EuIr2P2 (P4/nmm) by DFT-r2SCAN => average volume per atom 16.5 Å³/atom
Pb2Bi2Te5 (P-3m1) by r2SCAN+rVV10 => average volume per atom 35.2 Å³/atom
CuS (cupric sulfide) (Fd$\bar{3}$m) by DFT-PBE => average volume per atom 14.5 Å³/atom; vs experimental value: CuS (P63/mmc): volume 17.01 Å³/atom (diffraction)
SrSnN$_{2}$ (I$\bar{4}$2d) by PBE0 => average volume per atom 16.9 Å³/atom
LaCuAs (P6$_{3}$/mmc) by DFT-r2SCAN => average volume per atom 21.5 Å³/atom
NaCaSb (P$\bar{6}$2m) by DFT-r2SCAN => average volume per atom 28.8 Å³/atom
PtNbSe$_{2}$ (P6$_{3}$/mmc) by DFT-r2SCAN => average volume per atom 19.9 Å³/atom
orthorhombic CaHfO3 (Pnma) by DFT-r2SCAN => average volume per atom 12.7 Å³/atom
NaPdF$_{3}$ (Cmcm) by DFT-PBE => average volume per atom 18.2 Å³/atom
VMnB (Pnma) by DFT-r2SCAN => average volume per atom 9.7 Å³/atom
La$_{2}$Al$_{3}$I$_{12}$Br$_{3}$ (R3) by DFT-r2SCAN => average volume per atom 66.4 Å³/atom
In2Te3 (C2/m) by r2SCAN+rVV10 => average volume per atom 36.5 Å³/atom; vs experimental value: In2Te3 (F-43m): volume 35.18 Å³/atom (diffraction)
LiTlSn (F$\bar{4}$3m) by DFT-r2SCAN => average volume per atom 26.9 Å³/atom
LiVO$_{2}$F$_{2}$ (P2$_{1}$/c) by DFT-r2SCAN => average volume per atom 10.3 Å³/atom
Hf$_{5}$Ni$_{8}$Ir$_{2}$Pt$_{5}$ (P4/mmm) by DFT-r2SCAN => average volume per atom 14.2 Å³/atom
ZrMn6Ge5Si (P-6m2) by DFT-r2SCAN => average volume per atom 13.9 Å³/atom
Zr$_{2}$BI$_{2}$ (P$\bar{3}$m1) by r2SCAN+rVV10 => average volume per atom 24.1 Å³/atom
PdCuSn (P6$_{3}$/mmc) by DFT-r2SCAN => average volume per atom 16.3 Å³/atom
Na$_{2}$ZnH$_{4}$ (Cmcm) by DFT-r2SCAN => average volume per atom 12.6 Å³/atom
KFe$_{2}$AsS$_{2}$ (Cmcm) by DFT-r2SCAN => average volume per atom 23.6 Å³/atom
CuF$_{3}$ (copper trifluoride) (I4/mcm) by DFT-r2SCAN => average volume per atom 12.3 Å³/atom
Lu$_{5}$Sc$_{2}$Ir$_{2}$S$_{2}$ (Imm2) by DFT-PBE => average volume per atom 21.5 Å³/atom
Ti$_{5}$P$_{3}$H (P6$_{3}$/mcm) by DFT-r2SCAN => average volume per atom 12.8 Å³/atom
CsCuZn$_{2}$Se$_{3}$ (P4$_{2}$/mmc) by r2SCAN+rVV10 => average volume per atom 24.3 Å³/atom